First-principles data

Calculations on Hf2Ni3Si (space group P63/mmc) with r2SCAN yield a G of 99 GPa and a modulus of elasticity of 254 GPa.
With r2SCAN, we obtain for the (20-3) facet of titanium vanadium carbide Ti2V3C4 (space group C2/m, monoclinic) an electron work function of 4.1 eV.
Calculations on Zn2TeSe (11-20) (space group R3m, rhombohedral) with r²SCAN+rVV10 yield a surface energy of 0.4 J m⁻².
With r2SCAN, we obtain for the (0001) facet of zirconium titanium carbide ZrTi3C2 (space group P-3m1, trigonal) an electron work function of 3.7 eV.
Calculations on the terbium platinum germanide TbPtGe2 (space group Immm, orthorhombic) with r2SCAN (remark: 4f levels left out) yield a calculated band gap of 0.0 eV.
With r²SCAN+U, we obtain for the calcium nickel tungsten oxide Ca2NiWO6 (space group P21/c, monoclinic) a magnetic moment per atom of 0.0 Bohr magnetons per atom.
With r2SCAN, we obtain for the (101) surface of Ba2Ti5O9 (space group P4/mmm) a surface energy of 1.2 J m⁻².
Calculations on ZrAsTe (space group Immm, orthorhombic) with r²SCAN+D4 yield a ΔH_f of -1.0 eV per atom.
With r2SCAN, we obtain for the (103) facet of calcium neodymium nickel oxide CaNdNiO4 (space group I4mm, tetragonal) a surface energy of 1.4 J m⁻².
Calculations on Fe5P4O16 (space group P-1, triclinic) with r²SCAN+U (remark: the magnetic order is undecided) yield a magnetic moment per atom of 0.2 Bohr magnetons per atom.
With r²SCAN+rVV10, we obtain for the (103) facet of copper zinc telluride CuZnTe2 (space group I-42d, tetragonal) an electron work function of 5.2 eV.
With r2SCAN, we obtain for the barium cobalt nickel germanide Ba2CoNi4Ge4 (space group C2/m, monoclinic) a ρ of 6.70 g/cc, an E_hull (compound itself excluded from the hull) of 41 meV atom⁻¹, an energy of cohesion of 4.32 eV per atom and a density of states at the Fermi energy of 0.54 per eV per atom.
Calculations on intermetallic Sr6Ni (space group Pnma, orthorhombic) with r2SCAN yield a ΔH_f of 0.0 eV per atom.
Calculations on pseudobrookite-type Ti2CoO5 with r²SCAN+U yield a calculated smallest valence-to-conduction band separation at the same k-point of 2.39 eV.
With r²SCAN+U, we obtain for the lithium tungsten technetium oxide Li2WTcO6 (space group R3, rhombohedral) a volume per atom of 10 Å³ per atom.
With r2SCAN, we obtain for intermetallic Mg4Pd3Cu (space group R-3m, rhombohedral) a G of 30 GPa and a modulus of elasticity of 81.1 GPa.
Calculations on the barium tin sulfide BaSn3S4 (space group R-3m, rhombohedral) with AFQMC on cohesion (against r²SCAN+rVV10) yield an auxiliary-field quantum Monte Carlo correction to the cohesive energy of -0.02 eV per atom.
Calculations on intermetallic Mg4Pt2Ag (space group I4/mmm, tetragonal) with r2SCAN yield a first-stage gravimetric magnesium release capacity of 2.0 %.
Calculations on the barium calcium telluride BaCaTe4 (space group P4/nbm, tetragonal) with r²SCAN+rVV10 yield a G of 22 GPa and a modulus of elasticity of 55 GPa.
Calculations on half-Heusler RuTaSb with r²SCAN+rVV10 yield a magnetic moment per atom of 0.0 Bohr magnetons per atom.
Calculations on LiAg2Cl3 (space group Cmc21) with HSE06 yield a calculated smallest valence-to-conduction band separation at the same k-point of 3.70 eV and a calculated SOC-corrected band gap of 3.63 eV.
With AFQMC on cohesion (against r²SCAN), we obtain for Na2SiTeO6 (space group R3, rhombohedral) an auxiliary-field quantum Monte Carlo correction to the cohesive energy of -0.01 eV per atom.
Calculations on the lithium yttrium oxide Li5YO4 (space group P2/m, monoclinic) with r2SCAN yield a volume per atom of 10 Å³ per atom.
Calculations on intermetallic Ru4Pt3 (space group P-3m1, trigonal) (no spin) with r2SCAN yield a ρ of 16.45 g/cc, an energy of cohesion of 6.02 eV per atom and a density of states at the Fermi energy of 1.106 per eV per atom.
With r2SCAN, we obtain for Ca3SiBr2 (space group C2/m, monoclinic) a G of 16 GPa and a modulus of elasticity of 41 GPa.
With HSE06, we obtain for the palladium thorium selenide PdThSe2 (space group P3m1, trigonal) a calculated band gap of 1.6 eV.
With PBEsol against the same mixture relaxed again, we obtain for LaMoO4 (space group C2/c) (compare: mixture) an energy above the competing phase assemblage at the GGA-PBEsol level of 41 meV atom⁻¹.
With r2SCAN, we obtain for the palladium cadmium antimonide PdCdSb (space group F-43m, cubic) a ΔH_f of -0.4 eV per atom.
With AFQMC on the volume (with the RPA's size correction), we obtain for Ca3BN3 (space group P4/mmm) a B_0 (AFQMC) of 82.7 GPa, an AFQMC equilibrium volume of 14.75 Å³ per atom and a relative AFQMC correction to the equilibrium volume of 2.2 %. Experiment gives Ca3BN3 (P4/mmm) a volume of 14.78 Å³/atom (diffraction).
Calculations on Hf3SiO8 (space group C2) with r2SCAN yield a ΔH_f of -3.6 eV per atom.
Calculations on SrBiO3 (space group P21/c) with r2SCAN yield a magnetic moment per atom of 0.0 Bohr magnetons per atom.
With r2SCAN, we obtain for intermetallic ReNi (201) (space group P4/mmm, tetragonal) (no spin) a surface energy of 2.8 J m⁻².